Simulation summary

According to r²SCAN, tetragonal sodium tantalum oxide [P4/mbm] (remark: doubtful: it includes the strain energy of another functional's geometry) has an energy of formation of -2.92 eV/atom. In experiments on NaTaO3 (orthorhombic perovskite, Pnma), the formation enthalpy is -2.856 eV/atom (powder, 298 K, oxide melt solution calorimetry with thermochemical cycle). At the PBEsol level, monoclinic LaO9Ta3 [C2/m] (+2% strain along [010], no Poisson relaxation) shows a mean distance to the nearest neighbour of 2.013 Å, a shortest distance from O to its first shell of neighbours of 1.904 Å and a longest distance from O to its first shell of neighbours of 2.078 Å. According to LDA, antiperovskite ClNa3O ((001)-plane biaxial strain: +2%) has a density of 2.293 g/cm³, a mean distance to the nearest neighbour of 2.390 Å, a shortest distance from Cl to its first shell of neighbours of 3.122 Å, a longest distance from Cl to its first shell of neighbours of 3.164 Å and a strain normal to the (001) plane of -0.689 %. At the PET-OMat-S (machine-learned potential) level, orthorhombic nickel monogermanide [Pnma] shows a volume of 13.6 Å³/atom. When it is measured, the volume is 13.40 Å³/atom (diffraction). According to PBEsol, a 2D sheet of Mo2S3Se (uniaxial strain of +1.5% parallel to the shortest primitive vector) (remark: doubtful) has an electron affinity of 3.96 eV. According to r²SCAN, hexagonal Co6Ge3Si3Zr [P-6m2] (+2.4% biaxial strain parallel to (0001), zero out-of-plane strain) (remark: doubtful) has an energy relative to the unstrained cell of 17.63 meV/atom. At the PBEsol level, monoclinic CHfNZr [P2/m] shows a shortest distance from N to its first shell of neighbours of 2.298 Å and a longest distance from N to its first shell of neighbours of 2.304 Å. At the PET-OMAD-S (machine-learned potential) level, trigonal CGePbSi [P3m1] shows a shear modulus (Hill average) of 44.82 GPa, a Young's modulus (Hill average) of 113.0 GPa, an elastic constant C11 of 141.2 GPa, an elastic constant C12 of 51.31 GPa, an elastic constant C13 of 39.97 GPa and an elastic constant C33 of 165.4 GPa. According to PBE, tetragonal GeO2Pb [P4mm] has a hole mass (harmonic mean over directions) of 1.089 m_e. At the PBE level, infinite-layer CaFeO2 [P4/mmm] (using the CaCuO2 cell parameters) shows a density of states within about 0.2 eV of the Fermi level of 0.433 states/eV per atom, a mean Fermi velocity of 3.653 10⁵ m/s, a spin polarisation near the Fermi level of -62.36 % and a largest spin moment on one atom of 2.849 μB. At the PBE level, hexagonal O4SiSn [P63] (at 12 gigapascals) shows a volume of 15.8 Å³/atom. At the PBEsol level, HfTiZr2O8 [P-1] (-1.5% biaxial strain in the (001) plane) shows a volume of 11.8 Å³/atom. According to PBE+D3(BJ), rhombohedral InSbSe2Te [R3m] (remark: doubtful: the gap is so narrow that the bands may be inverted) has a hole mass (harmonic mean over directions) of 0.447 m_e. At the PBEsol level, MoNiP2 [P-3m1] shows a density of states within about 0.2 eV of the Fermi level of 0.268 states/eV per atom. According to B3LYP, tetragonal Ge2O6SnTi [P4mm] has a calculated band gap of 2.66 eV. According to r²SCAN, tetragonal Cd4SeTe3 [I-42m] (using the Hg4SeTe3 cell parameters) has a hole mass (harmonic mean over directions) of 0.208 m_e. According to GW (G₀W₀@PBEsol), cubic GaIn3P4 [P-43m] has a calculated smallest direct gap of 1.345 eV. Measurements on In0.75Ga0.25P (P63mc) find a band gap of 1.6 eV (nanostructure, 10 K, photoluminescence assigned to band-to-band emission). At the SevenNet-l3i5 (machine-learned potential) level, orthorhombic BeO2Zn [Pmn21] ((001)-plane biaxial strain: -2%) shows an energy relative to the unstrained cell of 7.742 meV/atom and a mean in-plane stress, positive in tension of -6.816 GPa. At the PBE level, triclinic Li3O12TaTe4 [P1] ((001)-plane biaxial strain: -0.75%) shows a volume of 14.5 Å³/atom. According to RPBE+SOC, monoclinic CGeSi2 [Cm] has a density of states within about 0.2 eV of the Fermi level of 0.119 states/eV per atom. According to PBEsol, monoclinic Cd2MgSeTe2 [Cm] (+1.5% [010] uniaxial strain) has a lowest optical phonon at the zone centre (negative if imaginary) of 39.14 cm⁻¹. At the PBEsol level, hexagonal cobalt monoaluminide (CoAl) [P63/mmc] shows a lattice constant a of 2.681 Å, a lattice constant c of 7.652 Å, a density of 5.988 g/cm³ and a mean distance to the nearest neighbour of 2.461 Å. Measurements on CoAl (B2, Pm-3m) find a density of 6.14 g/cm³ (from lattice parameters). According to PBEsol, orthorhombic PtSi2Ti [Pmmm] (-3.6% strain along [010], no Poisson relaxation) has a mean distance to the nearest neighbour of 2.543 Å, a shortest distance from Si to its first shell of neighbours of 2.543 Å and a longest distance from Si to its first shell of neighbours of 2.785 Å. At the revTPSS level, rhombohedral CdPb4SeTe4 [R3m] shows a mean electron mass of 0.15 m_e.